DFT results

Sr2YbSbBr3 (P4/mmm) / r2SCAN+rVV10 / volume: 35.2 Å³ per atom
CuNiIO6 (P42nm) / r2SCAN / volume: 10.3 Å³ per atom
Ti-Cu-Al compound TiCuAl (Amm2) / r2SCAN / volume: 14.5 Å³ per atom
Mg-Ti-Rh compound MgTiRh2 (Fm-3m) / r2SCAN / volume: 14.5 Å³ per atom
Ba8Au2Ga (Cm) / r2SCAN / volume: 48.4 Å³ per atom
palladium germanide (Pd5Ge3) (C2/c) / r2SCAN / volume: 15.5 Å³ per atom
sodium hafnium tin selenide (Na2Hf2SnSe6) (C2/m) / r2SCAN+rVV10 / volume: 25.5 Å³ per atom
Mn3Pd12Te (P4/mmm) / r2SCAN / volume: 15.3 Å³ per atom
PdPt2Se4 (Fd-3m) / r2SCAN / volume: 21.0 Å³ per atom
barium scandium uranium oxide (Ba3ScU2O9) (Cm) / r2SCAN+U / volume: 16.2 Å³ per atom
scandium tungsten fluoride (ScWF6) (R-3) / r2SCAN+U / volume: 15.0 Å³ per atom
Ga2CoGeO6 (C2/c) / r2SCAN+U / volume: 10.5 Å³ per atom
Ta-V-Pt compound Ta3V8Pt (R3m) / r2SCAN / volume: 14.6 Å³ per atom
La3MnBi5 (P63/mcm) / r2SCAN+rVV10 / volume: 29.7 Å³ per atom; vs lab value: volume 29.46 Å³/atom (193 K, diffraction)
lithium chromium uranium selenide (Li2CrUSe4) (P2/m) / r2SCAN / volume: 21.6 Å³ per atom
rubidium neptunium chloride (RbNp2Cl8) (P-1) / r2SCAN+U / volume: 26.6 Å³ per atom